Simulation summary

crystal, space group, system, observed, method, remark, result
In5AlN3P3, P3m1, +1.8% shear strain between [0001] and [1-100], -, r²SCAN+SOC, -, density of states within about 0.4 eV of the Fermi level 0.053 states/eV per atom; energy relative to the unstrained cell 0.642 meV/atom; shear stress 0.589 GPa
HgIrCu2, P4/mmm, -, -, r2SCAN meta-GGA, -, formation energy 0.2 eV per atom
PdTa2Sb3, P-4m2, -, -, HISS, -, density of states within about 0.4 eV of the Fermi level 0.465 states/eV per atom
TiSn2S2Se4, P-3m1, (0001) in-plane biaxial strain of -1.5%, -, r²SCAN+D3(BJ), without LO-TO splitting, highest zone-center phonon 327 cm⁻¹
Ga3Rh2CuSc3, P-62m, -, -, PET-OMAD-S (machine-learned potential), -, bulk modulus 109 GPa
InYK2O4, P2/m, -, -, GGA-PBEsol, -, lowest optical phonon at the zone centre (negative if imaginary) 104.8 cm⁻¹; mean electronic relative permittivity 3.830; long-wavelength refractive index (mean over directions) 1.957
Al2In5As7, R3m, -, -, HLE16, -, hole mass (harmonic mean over directions) 0.112 m_e
Be2STe, I-42d, -, -, GGA-PBEsol, -, formation energy -0.7 eV per atom
MgTe, R3m, (0001) in-plane biaxial strain of +0.5%, -, GGA-PBEsol, without LO-TO splitting, highest zone-center phonon 267 cm⁻¹
fluorite CdF2, Fm-3m, -, smallest direct gap = 8.4 eV, r2SCAN meta-GGA, -, calculated smallest direct gap 4.233 eV
ScGd3N, Pm-3m, -, -, PBEsol+SOC, -, "density of states within about 0.2 eV of the Fermi level 1.226 states/eV per atom; largest spin moment on one atom 6.864 μB; largest orbital moment on one atom, in size 0.032 μB"
Y2TeS, R3m, -, -, r²SCAN+SOC, -, mean Fermi velocity 3.224 10⁵ m/s
Nb2SrS6, C2/m, -, -, GGA-PBEsol, -, electron effective mass 0.82 electron masses
AlInCu2Se4, I-42m, -, -, r2SCAN meta-GGA, -, lattice constant a 5.694 Å; lattice constant c 11.35 Å; density 5.277 g/cm³; mean distance to the nearest neighbour 2.439 Å
Ba6ZrSe8, Fm-3m, -, -, GGA-PBEsol, -, highest zone-centre vibration of the computed cell 167.5 cm⁻¹; Poisson's ratio (Hill average) 0.262; longitudinal speed of sound in a polycrystal 3.719 km/s; transverse speed of sound in a polycrystal 2.112 km/s; elastic Debye temperature 212.9 K
Al3GaSb2Bi2, Fmm2, -, -, MACE-MPA-0 (machine-learned potential), -, bulk modulus 50 GPa